DFT results

BN (F-43m) (-0.5% uniaxial strain along [111]) was studied in PET-OMat-S+D3(BJ) (machine-learned potential), where its volume per atom equals 5.8 Å³ per atom. In experiments on unstrained BN (F-43m), the volume is 5.91 Å³/atom (diffraction).
Within r²SCAN+rVV10, GeNiPtSi (Pmc2_1, no. 26) is found to have a volume per atom of 14.1 Å³ per atom.
Within DFT (PBEsol), CuPO2 (I-42d) is found to have a volume per atom of 11.3 Å³ per atom.
Within PET-MAD-S 1.6+D3(BJ) (machine-learned potential), Hf2S5SnTe (P1, no. 1) is found to have a volume per atom of 24.2 Å³ per atom.
AlHfTi6 (P-6m2, no. 187) ((0001)-plane biaxial strain: +0.5%) was studied in r²SCAN+SOC, where its volume per atom equals 17.8 Å³ per atom.
Within HSE06 hybrid DFT, C16 NiZr2 (I4/mcm, no. 140) is found to have a volume per atom of 18.3 Å³ per atom. When NiZr2 (I4/mcm) is measured, the volume is 18.47 Å³/atom (diffraction).
SSe3SnZr (P3m1, no. 156) (at 1 GPa) was studied in rVV10, where its volume per atom equals 25.2 Å³ per atom.
Within HSE12, La3Sb2Te (P-3m1) is found to have a volume per atom of 34.5 Å³ per atom.
Within DFT (PBEsol), Mo5Nb2Ta4W (I4/mmm, no. 139) is found to have a volume per atom of 16.3 Å³ per atom.
Within DFT (PBEsol), P2RuSc6 (P-62m, no. 189) is found to have a volume per atom of 18.6 Å³ per atom.
Within MACE-MPA-0 (machine-learned potential), ZrRu2In (Cmmm) is found to have a volume per atom of 17.2 Å³ per atom.
Within DFT-LDA, MgZrAuAg (F-43m) is found to have a volume per atom of 17.8 Å³ per atom.